U9B2N9 (space group P3m1); r²SCAN (remark: the magnetic order is undecided); magnetic moment per atom: 0.74 Bohr magnetons per atom
lithium orthoniobate (space group I-42m); HSE06; magnetic moment per atom: 0.00 Bohr magnetons per atom
trirutile cobalt tantalate; derived from a Pourbaix diagram (r2SCAN+U, with tabulated energies of ions and oxides); maximum aqueous decomposition free energy per cobalt atom between 1.23 and 1.8 V at pH 0: 0.66 eV
CsSe₂Y (space group P6₃/mmc); r2SCAN+rVV10; magnetic moment per atom: 0.00 Bohr magnetons per atom
InSe₂Y (space group R-3m); DD-r2SCANH with spin-orbit coupling; DD-r2SCANH minimum direct gap minus fundamental gap: 0.98 eV
orthorhombic FeLuO₃ (space group Pnma); r2SCAN+U; maximum altermagnetic spin splitting: 0.16 eV; mean altermagnetic band splitting: 0.024 eV; altermagnetic (AM) stabilisation energy ΔE = min(E_non-AM) − min(E_AM): 63.1 meV per magnetic atom
B₄NbTaZr₂ (space group Pmm2); r²SCAN; volume per atom: 12.4 Å^3/atom
O₄RbRuSr (space group P4/nmm); r²SCAN; volume per atom: 14.7 Å^3/atom